Computed values

In the lab, unstrained CoP3 (Im-3) shows a volume of 14.33 Å³/atom (diffraction). Calculations on CoP3 skutterudite ((111) in-plane biaxial strain of +0.75%) with PBE yield a volume of 14.5 Å³ per atom.
Calculations on W3Nb3C2N4 (space group Cm, monoclinic) ((001) in-plane biaxial strain of +2.25%) with r2SCAN+rVV10 yield a density of states within about 0.4 eV of the Fermi level of 0.160 states/eV per atom.
Calculations on LiNa3S4 (space group P-3m1, trigonal) (+2.4% (0001) biaxial strain, out-of-plane dimension fixed) with PBE yield a mean electron effective mass of 0.72 electron masses.
With vdW-DF-cx, we obtain for VHfO4 (space group P-4m2, tetragonal) (remark: doubtful: it includes the strain energy of another functional's geometry) a formation energy of -2.97 eV per atom.
Calculations on TiTaW2Co12 (space group Amm2) (+1.5% biaxial strain in the (001) plane, other dimensions held) with EAM (force field) yield an energy relative to the unstrained cell of 7.271 meV/atom and a mean in-plane stress, positive in tension of 6.052 GPa.
Calculations on YScO3 (space group P3m1, trigonal) (under 10 GPa pressure) with PBEsol yield a hole mass (harmonic mean over directions) of 0.845 m_e.
With PBE, we obtain for Ni5PdFeMn (space group Amm2, orthorhombic) (ε_[010] = -1.2%, uniaxial) a longest distance from Fe to its first shell of neighbours of 2.652 Å and a mean transverse strain of 0.446 %.
Calculations on BaSb2O6 (space group P-31m, trigonal) (-3.6% (11-20) biaxial strain, out-of-plane dimension fixed) with PBEsol yield an energy relative to the unstrained cell of 29.95 meV/atom and a mean in-plane stress, positive in tension of -8.771 GPa.
Calculations on CsRbPtCl6 (space group F-43m) (at 4.5 GPa) with PBE yield a lattice constant a of 9.642 Å, a density of 4.639 g/cm³, a mean distance to the nearest neighbour of 2.573 Å, a shortest distance from Cs to its first shell of neighbours of 3.410 Å, a longest distance from Cs to its first shell of neighbours of 3.410 Å and a change in volume of -20.16 %.
Calculations on CrZrN2 (space group P-3m1, trigonal) with SevenNet-l3i5 (machine-learned potential) (remark: not the ground state) yield a formation energy of -0.71 eV per atom.
With PBEsol, we obtain for Ga2Ir2Ce (space group I4/mmm, tetragonal) a lattice constant a of 4.202 Å, a lattice constant c of 10.03 Å, a density of 12.46 g/cm³ and a mean distance to the nearest neighbour of 2.610 Å.
In the lab, unstrained ZrN (Fm-3m) shows a volume of 11.99 Å³/atom (diffraction). Calculations on rock-salt ZrN (space group Fm-3m) (-1.2% biaxial strain in the (001) plane) with PBEsol yield a volume of 11.6 Å³ per atom.